First-principles data

Formula & Symmetry & Method & Atomic volume [Å³ per atom] & expt. \\
\hline
MgRh2SnO6 & R3 & r2SCAN & 10.9 & - \\
Cr$_2$Pd$_8$Ge & Immm, orthorhombic & r2SCAN & 15.3 & - \\
orthorhombic strontium hydride & - & r2SCAN & 14.8 & volume 14.93 Å³/atom (293 K, diffraction) \\
RbCr$_3$Te$_5$ & C2/m, monoclinic & r2SCAN+rVV10 & 28.1 & - \\
Ti2Pt8Si & Immm & r2SCAN & 15.3 & - \\
KTc(SO$_4$)$_2$ & R$\bar{3}$, rhombohedral & r2SCAN & 13.3 & - \\
chromium vanadate (CrVO$_4$) & Imma, orthorhombic & r2SCAN+U & 10.1 & CrVO4 (Cmcm): volume 11.38 Å³/atom (diffraction) \\
La5Ni & Cmcm & r2SCAN & 32.7 & - \\
V$_5$P$_4$ & I4/m, tetragonal & r2SCAN & 14.1 & - \\
Tl$_2$VBr$_4$Cl$_2$ & C2/m, monoclinic & r2SCAN+U+rVV10 & 27.7 & - \\
CsCeGaSe$_4$ & P2$_1$/m, monoclinic & r2SCAN+rVV10 & 30.1 & - \\
La$_6$SnS$_5$ & C2/m, monoclinic & r2SCAN+rVV10 & 27.0 & - \\
AgZnScF6 & P-31c & r2SCAN & 14.3 & - \\
MgRh$_3$Ga$_2$ & P$\bar{3}$m1, trigonal & r2SCAN & 13.7 & - \\
Pd$_2$Au$_3$Zn & P$\bar{1}$, triclinic & r2SCAN & 16.0 & - \\
Cs2Gd2SeS3 & P3m1 & r2SCAN+rVV10 & 30.0 & - \\
Tl$_4$MgBr$_6$ & P4/mnc, tetragonal & r2SCAN+rVV10 & 30.8 & - \\
Ag$_3$Au$_4$ & Immm, orthorhombic & r2SCAN & 17.4 & - \\
NbV$_2$Se$_4$ & C2/m, monoclinic & r2SCAN & 20.2 & - \\
Na$_3$Tl$_3$RuO$_8$ & C2/m, monoclinic & r2SCAN & 14.0 & - \\
TaPt6Ga & P4/mmm & r2SCAN & 15.3 & - \\
Rb$_3$Y(IO$_3$)$_6$ & P$\bar{1}$, triclinic & r2SCAN & 18.0 & - \\
Ba3Cr2ZrO9 & C2 & r2SCAN+U & 12.9 & - \\
CaTiIr$_2$Si & I$\bar{4}$m2, tetragonal & r2SCAN & 17.9 & - \\